Simulation summary

Formula; Space group; System; Method; Remark; Result; experiment
orthorhombic Ti2Mo2Ge3Si5; Amm2, #38; -; LDA (VWN); -; calculated bandgap 0.0 eV; -
tetragonal SrCo2P2; I4/mmm, #139; +1.6% [001] uniaxial strain; PBEsol; -; magnetization M 0.1 μB/atom; -
rhombohedral HgZnSSe; R3m, #160; -; PET-MAD-S 1.6 (machine-learned potential); without LO-TO splitting; highest-frequency Γ mode without LO–TO splitting 289 cm⁻¹; -
orthorhombic AgCrVO5; Pmn2_1, #31; -; PBE+U; -; ΔEf -1.8 eV atom⁻¹; -
Mo6MnSe8; R-3; -; PBEsol; -; largest atomic spin magnetic moment 4.019 Bohr magnetons; -
Rh2Co4CuAl7; Amm2; -; PBEsol; -; largest Rh–ligand distance in the first coordination shell 2.954 Å; -
hexagonal ordered W0.25Mo0.75N; P-6m2, #187; +1% [1-100] uniaxial strain; SevenNet-0 (machine-learned potential); -; "strain energy per atom 0.856 meV/atom; σ (uniaxial, tension positive) 2.662 GPa"; -
In3Al2P5; I-4m2; +2% biaxial strain in the (001) plane; PBEsol; -; "a 4.119 Å; c lattice constant 27.91 Å; ρ 3.880 g cm⁻³; average distance from each atom to its closest neighbor 2.474 Å; d_min(P–first shell) 2.408 Å; largest P–ligand distance in the first coordination shell 2.547 Å"; -
cubic TlPbI3; Pm-3m, #221; at p = 2 GPa; PBE; -; lowest zone-centre optic mode frequency (negative when imaginary) -40.79 cm⁻¹; -
orthorhombic Cd2SbTaAs4; Pmm2, #25; -; r2SCAN; -; ΔEf 0.0 eV atom⁻¹; -
monoclinic SnPtS4; P2/m, #10; +0.5% biaxial strain parallel to (100); PBE+D3(BJ); -; lowest zone-centre optic mode frequency (negative when imaginary) 100.6 cm⁻¹; -
cubic GeTiO3; Pm-3m, #221; -; PBE; -; ΔEf -2.0 eV atom⁻¹; -
CrTiCN; P4/mmm; -; r2SCAN; not the ground state; "mean density of states in a window of roughly ±0.2 eV centred on EF 0.222 states/eV per atom; mean Fermi velocity ⟨vF⟩ 3.797 10⁵ m/s; spin polarization near EF 51.03 %; largest atomic spin magnetic moment 2.265 Bohr magnetons"; -
dhcp Co; P6_3/mmc, #194; -; PW91; -; "mean density of states in a window of roughly ±0.2 eV centred on EF 0.910 states/eV per atom; mean Fermi velocity ⟨vF⟩ 3.317 10⁵ m/s; spin polarization near EF -66.94 %; largest atomic spin magnetic moment 1.647 Bohr magnetons"; Co (phase not stated): ordered moment 1.71 μB (for Co, net of 3d and 4s parts, neutron diffraction)
R8 Si; R-3; -; Stillinger-Weber (force field); -; volume 18 Å³ per atom; Si (Fd-3m): volume 20.02 Å³/atom (298 K, diffraction)
trigonal In6SbAs2P3; P31m, #157; +1% biaxial strain parallel to (0001); PBE; -; volume 29 Å³ per atom; -
tetragonal NaYBi6; P4/mmm, #123; (001) biaxial strain, ε∥ = -3%, ε⊥ = 0; revPBE; doubtful: it relaxed to a cell whose proportions differ from the given one's by over 8%; "mean density of states in a window of roughly ±0.2 eV centred on EF 0.472 states/eV per atom; strain energy per atom 17.59 meV/atom; mean in-plane normal stress in the tension-positive convention -3.123 GPa"; -
ZrNiSi4; P2/c; -; MACE-MPA-0 (machine-learned potential); without LO-TO splitting; highest-frequency Γ mode without LO–TO splitting 378 cm⁻¹; -
monoclinic Y6TaNbO14; C2/m, #12; (010) biaxial strain, ε∥ = +1.5%, ε⊥ = 0; r2SCAN; -; calculated Eg^dir 3.455 eV; -
monoclinic Si4C; Cm, #8; +1% biaxial strain parallel to (0001); Tersoff (force field); -; "strain energy per atom 2.355 meV/atom; mean in-plane normal stress in the tension-positive convention 2.360 GPa"; -
trigonal TaMoSe3Te; P3m1, #156; -; PBEsol; -; mean density of states in a window of roughly ±0.2 eV centred on EF 0.590 states/eV per atom; -
ScPb2NbO6; Amm2; -; HSEsol; -; calculated Eg^dir 3.812 eV; ScPb2NbO6 (alloy, Pm-3m): band gap 3.2 eV (optical absorption edge)
cubic Laves phase ZrCo2; -; FM; PBE; -; ΔEf -0.3 eV atom⁻¹; ZrCo2 (Fd-3m): formation enthalpy -107 kJ/mol, or -0.371 eV/atom (298 K, direct synthesis calorimetry)
IrAgCuIn; Pmmm; -2.25% biaxial strain in the (001) plane, other dimensions held; vdW-DF-C09; -; "mean density of states in a window of roughly ±0.2 eV centred on EF 0.252 states/eV per atom; mean Fermi velocity ⟨vF⟩ 7.206 10⁵ m/s; strain energy per atom 20.98 meV/atom; mean in-plane normal stress in the tension-positive convention -10.26 GPa"; -